Computed values

formula, space group, case, functional, remark, result, experiment
TlSe-type InGaTe2, I4/mcm, +2% uniaxial strain along [100], MACE-MPA-0 (machine-learned potential), -, volume 31.7 Å³/atom, -
ordered GaSe0.25S0.75, "C2/m, no. 12", "44% unlike-species pairs, C2/m ordering", rev-vdW-DF2, -, ΔE relative to the Cm configuration -1.219 meV/atom, -
Ta2W6NbMo, Amm2, -, DFT-r2SCAN, -, cell parameter a 3.196 angstrom; length of lattice vector b 4.530 angstrom; length of lattice vector c 22.64 angstrom; mass per unit volume 16.76 g/cm3; average nearest-neighbour interatomic distance 2.748 angstrom, -
Fe2PdMn6, "C2/m, no. 12", "+1.6% (001) biaxial strain, out-of-plane dimension fixed", DFT-r2SCAN, not the ground state; doubtful, D(E) averaged from about 0.2 eV below to about 0.2 eV above EF 0.759 states/eV per atom; DOS spin polarization near EF -9.10 %; maximum local spin moment 3.314 Bohr magnetons, -
La2Ir4GaPb3, "P-4m2, no. 115", -, DFT-r2SCAN, -, ΔEf -0.35 eV atom⁻¹, -
HfPo, "F-43m, no. 216", -, DFT-PBEsol, -, volume 35.4 Å³/atom, HfPo (P63/mmc): volume 23.95 Å³/atom (diffraction)
Cs3KRb2O6, "Imm2, no. 44", -, RS-DDH, -, computed bandgap 4.48 eV, -
KLiCrO4, "I-4, no. 82", "(001) biaxial strain, ε = +1%", HSE03, -, electron effective mass m* 3.87 mₑ, -
ordered Zr0.5Ti3.5AuAg, "I4mm, no. 107", "(001) biaxial strain, ε = +1.5%", EAM (force field), doubtful: it relaxed to a cell whose proportions differ from the given one's by over 8%, volume 18.5 Å³/atom, -
Fe3Mn2Pt4Ag3, P2/m, -, DFT-PBEsol, -, volume 14.4 Å³/atom, -
Ir2PtCu, "P4/mmm, no. 123", -, SevenNet-l3i5 (machine-learned potential), -, lowest optical phonon frequency at Γ (imaginary shown as negative) 84.77 cm⁻¹, -
Bi4SiS4, "Cc, no. 9", -, vdW-DF, -, D(E) averaged from about 0.4 eV below to about 0.4 eV above EF 0.351 states/eV per atom, -